DFT results

crystal & space group & system & functional & remark & result & measured \\
\hline
AsBiLa4PSb & P2/m & - & r²SCAN+SOC & doubtful: it includes the strain energy of another functional's geometry & ΔHf -1.6 eV/atom & - \\
MnCo intermetallic & Pmma & at 8 GPa & MEAM (force field) & - & V/N 11 Å3/atom & - \\
Mo2S3Te3Zr & P3m1 & on the lattice of Hf2ZrS3Te3 & PBEsol+DMFT & - & maximum dynamically screened moment of a d shell in the paramagnetic state 2.126 μB; instantaneous d-shell moment (maximum over sites) 2.603 μB & - \\
C3N6Y2 & C2/m & -2.4% biaxial strain in the (001) plane & AM05 & - & calculated smallest direct gap 2.566 eV & - \\
AlB2-type ScZn2 & - & - & PBEsol+SOC & - & calculated VBM–CBM gap 0.0 eV & - \\
silver zinc indium telluride (AgZnInTe3) & P1 & - & r²SCAN & - & lattice parameter a 4.478 Å; lattice parameter b 6.406 Å; c-axis length 7.778 Å; crystallographic density Dx 5.772 g/cm³; mean nearest-neighbour (NN) spacing 2.688 Å; mean interatomic distance between tellurium and its 4 nearest neighbouring atoms 2.756 Å & - \\
FMgO4Ru & C2/m & - & r²SCAN & - & DOS near EF (about ±0.4 eV) 0.342 states/eV per atom; degree of spin polarisation around EF 82.48 %; largest on-site spin moment 0.438 μB & - \\
CdSiN2 & I-42d & at 10 GPa & HISS+SOC & - & calculated smallest direct gap 4.683 eV & - \\
V2AuCu intermetallic & P4/mmm & - & GGA-PBEsol & - & V/N 14 Å3/atom & - \\
In2Ga3Sb2As3 & Imm2 & - & MACE-MPA-0 (machine-learned potential) & without LO-TO splitting & top zone-centre optical mode 223 1/cm & - \\
Zr2VZn & P4/mmm & - & HISS+SOC & - & DOS near EF (about ±0.2 eV) 0.549 states/eV per atom; average Fermi velocity 3.204 10⁵ m/s & - \\
ordered GaAlTe2.5Se0.5 & Cm & - & rVV10 & - & ΔHf -0.4 eV/atom & - \\
sodium gadolinium selenide (NaGdSe2) & R-3m & -0.8% biaxial strain in the (0001) plane & PET-OMat-S (machine-learned potential) & - & V/N 26 Å3/atom & - \\
Cd3Sc3As3SeS2 & Cm & - & SCAN & doubtful: it includes the strain energy of another functional's geometry & ΔHf -0.9 eV/atom & - \\
I2O2Sr2Zn & C2/m & - & r²SCAN+D3(BJ)-ATM & - & directional harmonic mean hole mass ⟨1/mh*⟩⁻¹ 1.366 m0 & - \\
silver indium telluride (AgInTe2) & R3m & - & DFT-LDA & - & V/N 32 Å3/atom & AgInTe2 (I-42d): volume = 33.02 Å³/atom (diffraction) \\